First-principles data

PBEsol gives CuIn (R-3m) a volume per atom of 17 Å³ per atom.

r2SCAN+rVV10 predicts that PbYPS (No. 123) ((001) plane strained biaxially by -3%) has a volume per atom of 23 Å³ per atom.

rev-vdW-DF2 gives CdAgLi$_{2}$ (No. 216) a volume per atom of 18 Å³ per atom.

PBE gives Fe2CoMn (R3m) (-1.5% biaxial strain in the (0001) plane) (remark: doubtful) a volume per atom of 11 Å³ per atom.

PBEsol gives Al$_{2}$BiLaO$_{6}$ (No. 121) a volume per atom of 11 Å³ per atom.

LDA predicts that TlGaSe$_{2}$ (thallium gallium diselenide) (No. 140) has a volume per atom of 24 Å³ per atom. When it is measured, the volume is 26.01 Å³/atom (diffraction).

WC predicts that ordered Ba$_{0.5}$Sr$_{0.5}$TiO$_{3}$ (No. 38) has a volume per atom of 12 Å³ per atom.

MACE-MPA-0 (machine-learned potential) gives D022 titanium trialuminide ((001) plane strained biaxially by +1.5%) a volume per atom of 16 Å³ per atom.

PBEsol gives ordered Sn$_{0.5}$Si$_{0.5}$O$_{2}$ (No. 65) (at p = 3 GPa) a volume per atom of 10 Å³ per atom.

PET-OMat-S (machine-learned potential) gives SnZrPb$_{2}$O$_{6}$ (No. 99) ((100) plane strained biaxially by -0.75%) a volume per atom of 14 Å³ per atom.

rigid-ion Morse (force field) gives tetragonal calcium titanate a volume per atom of 11 Å³ per atom. In the lab, it shows a volume of 11.76 Å³/atom (298 K, diffraction).

PET-MAD-S 1.6+D3(BJ) (machine-learned potential) gives ordered Ge$_{1.5}$Si$_{1.5}$N$_{4}$ (No. 174) ((0001) plane strained biaxially by -3%) a volume per atom of 11 Å³ per atom.

revPBE+D3(BJ) predicts that Sn$_{2}$CuAu (No. 164) ((10$\bar{1}$0) plane strained biaxially by -1.5%) has a volume per atom of 20 Å³ per atom.

GFN1-xTB (tight binding) predicts that ordered In$_{0.5}$Ga$_{0.5}$P (No. 156) has a volume per atom of 24 Å³ per atom.

PBEsol gives NbZr$_{2}$HfO$_{8}$ (No. 25) a volume per atom of 11 Å³ per atom.

SevenNet-0 (machine-learned potential) predicts that WHfN (No. 157) ((11$\bar{2}$0) plane strained biaxially by +2.4%) has a volume per atom of 14 Å³ per atom.